Simulation summary

PET-OMat-S+D3(BJ) (machine-learned potential) predicts that CdHgZn4Se6 [P3m1] (remark: without LO-TO splitting) has a maximum zone-center phonon frequency (no LO-TO splitting) of 234 1/cm.
Experiment gives LuVO4 (I41/a) at ambient pressure a highest zone-centre phonon of 830 cm⁻¹ (Raman). hybrid DFT (HSE06) predicts that scheelite lutetium orthovanadate (at 20 GPa) (remark: without LO-TO splitting) has a maximum zone-center phonon frequency (no LO-TO splitting) of 930 1/cm.
DFT (PBEsol) gives magnesium selenide [F-43m] (on the lattice of MgPo) (remark: without LO-TO splitting) a maximum zone-center phonon frequency (no LO-TO splitting) of 149 1/cm.
hybrid DFT (HSE06) gives TiMnCoSn [F-43m] (remark: without LO-TO splitting) a maximum zone-center phonon frequency (no LO-TO splitting) of 290 1/cm.
DFT (PBEsol) predicts that Cd3S2Se [Imm2] (remark: without LO-TO splitting) has a maximum zone-center phonon frequency (no LO-TO splitting) of 285 1/cm.
hybrid DFT (HSE06) gives WO3 [Pbcn] (at 12 GPa) (remark: without LO-TO splitting) a maximum zone-center phonon frequency (no LO-TO splitting) of 1132 1/cm.
DFT (PBEsol) predicts that Fe6Ga2C [P4/mmm] (remark: without LO-TO splitting) has a maximum zone-center phonon frequency (no LO-TO splitting) of 670 1/cm.
PET-OMAD-S+D3(BJ) (machine-learned potential) gives In4As2PSb [I-4] (remark: without LO-TO splitting) a maximum zone-center phonon frequency (no LO-TO splitting) of 308 1/cm.
PET-MAD-S 1.6 (machine-learned potential) predicts that Tl2NaIrF6 [Fm-3m] (remark: without LO-TO splitting) has a maximum zone-center phonon frequency (no LO-TO splitting) of 550 1/cm.
rVV10 predicts that fluorine [I4/m] (remark: without LO-TO splitting) has a maximum zone-center phonon frequency (no LO-TO splitting) of 927 1/cm.
PET-OMat-S (machine-learned potential) predicts that In2TiAlSb2P2 [P1] (remark: without LO-TO splitting) has a maximum zone-center phonon frequency (no LO-TO splitting) of 389 1/cm.
PET-OMAD-S (machine-learned potential) predicts that BaCa [Pm-3m] (remark: without LO-TO splitting) has a maximum zone-center phonon frequency (no LO-TO splitting) of 125 1/cm.
DFT (PBEsol) gives Ce2N2Se [P-3m1] (-2% biaxial strain in the (0001) plane) (remark: without LO-TO splitting) a maximum zone-center phonon frequency (no LO-TO splitting) of 445 1/cm.
hybrid DFT (HSE06) gives Li2CdSnS3Se [Cm] (remark: without LO-TO splitting) a maximum zone-center phonon frequency (no LO-TO splitting) of 361 1/cm.
HSE06+D3 predicts that YSeI [Pmmn] (-1% biaxial strain in the (001) plane) (remark: without LO-TO splitting) has a maximum zone-center phonon frequency (no LO-TO splitting) of 214 1/cm.
DFT (r2SCAN) gives LaNiAgGa [R3m] (remark: without LO-TO splitting) a maximum zone-center phonon frequency (no LO-TO splitting) of 196 1/cm.